DFT results

Task: estimate the r2SCAN meta-GGA result for GaYN2 in P3m1.
Answer: average volume per atom 14.8 A^3/atom

Task: estimate the MACE-MPA-0+D3(BJ) (machine-learned potential) result for sulvanite NbCu3Se4.
Answer: average volume per atom 21.9 A^3/atom

Q: What does PBE+D3(BJ) give for Ti3S2Se4 in P-3m1?
A: The average volume per atom is 19.7 A^3/atom.

Task: estimate the r2SCAN meta-GGA result for anatase HfO2 (at 9 GPa).
Answer: average volume per atom 13.2 A^3/atom
Experimentally, HfO2 (P21/c) at ambient pressure has a volume of 11.53 Å³/atom (diffraction).

Q: What does PET-OMat-S (machine-learned potential) give for tetragonal ThAs2?
A: The average volume per atom is 24.3 A^3/atom.
In the lab, it shows a volume of 23.86 Å³/atom (diffraction).

Task: estimate the PET-MAD-S 1.6 (machine-learned potential) result for CuS in P63mc (at 12 GPa).
Answer: average volume per atom 15.6 A^3/atom
Measurements on CuS (P63/mmc) at ambient pressure find a volume of 16.82 Å³/atom (55 K, diffraction).

Task: estimate the rev-vdW-DF2 result for MoZrS4 in P-6m2 (+1% biaxial strain parallel to (0001)).
Answer: average volume per atom 20.2 A^3/atom

Task: estimate the PET-MAD-S 1.6 (machine-learned potential) result for ordered Mg0.5Zn0.5O in P3m1.
Answer: average volume per atom 11.8 A^3/atom

Task: estimate the GFN1-xTB (tight binding) result for ordered Sn0.25Si0.25Ge0.5 in P3m1 (P3m1 ordered phase, 17% dissimilar pairs).
Answer: average volume per atom 25.6 A^3/atom

Task: estimate the PET-OMat-S (machine-learned potential) result for Ru2GeSi in P21 (+1% biaxial strain in the (001) plane).
Answer: average volume per atom 14.1 A^3/atom

Q: What does DFT (PBE) give for ScF3 in Pnma?
A: The average volume per atom is 11.4 A^3/atom.
When ScF3 (Pm-3m) is measured, the volume is 16.15 Å³/atom (300 K, diffraction).

Task: estimate the EAM (force field) result for AlW in Cmme (remark: doubtful: it relaxed to a cell whose proportions differ from the given one's by over 8%).
Answer: average volume per atom 17.1 A^3/atom

Task: estimate the WC result for ordered ZnS0.5Se0.5 in P-4m2.
Answer: average volume per atom 20.7 A^3/atom

Task: estimate the MACE-MPA-0 (machine-learned potential) result for B11 AgTi.
Answer: average volume per atom 17.6 A^3/atom
In experiments on AgTi (P4/mmm), the volume is 17.17 Å³/atom (diffraction).

Q: What does PET-MAD-S 1.6+D3(BJ) (machine-learned potential) give for PbCaF4 in P4/nmm?
A: The average volume per atom is 15.3 A^3/atom.

Task: estimate the DFT (PBE) result for Zr2SrPbO6 in Pmm2.
Answer: average volume per atom 14.8 A^3/atom

Q: What does PBE+D3(BJ) give for ZrSnS3Te in P3m1 (-1% biaxial strain in the (0001) plane)?
A: The average volume per atom is 23.8 A^3/atom.

Q: What does SevenNet-0 (machine-learned potential) give for VNbP2 in Imm2 (-4.5% biaxial strain parallel to (001))?
A: The average volume per atom is 14.3 A^3/atom.

Q: What does DFT (PBEsol) give for Ti4CN3 in Cmmm?
A: The average volume per atom is 9.4 A^3/atom.

Task: estimate the PET-OMAD-S+D3(BJ) (machine-learned potential) result for HfZrCl8 in P2 (+1.5% biaxial strain in the (001) plane).
Answer: average volume per atom 26.1 A^3/atom

Task: estimate the rSCAN result for WSe3 in Pm-3m.
Answer: average volume per atom 29.5 A^3/atom

Q: What does DFT (PBEsol) give for ordered Ga0.25Al0.75N in P-43m (at 4 GPa)?
A: The average volume per atom is 10.5 A^3/atom.

Task: estimate the DFT-LDA result for CuAgInSn in P3m1 (+3% biaxial strain in the (10-10) plane).
Answer: average volume per atom 20.7 A^3/atom

Task: estimate the EAM (force field) result for WTa in Cmmm (+3% uniaxial deformation along [100]).
Answer: average volume per atom 16.9 A^3/atom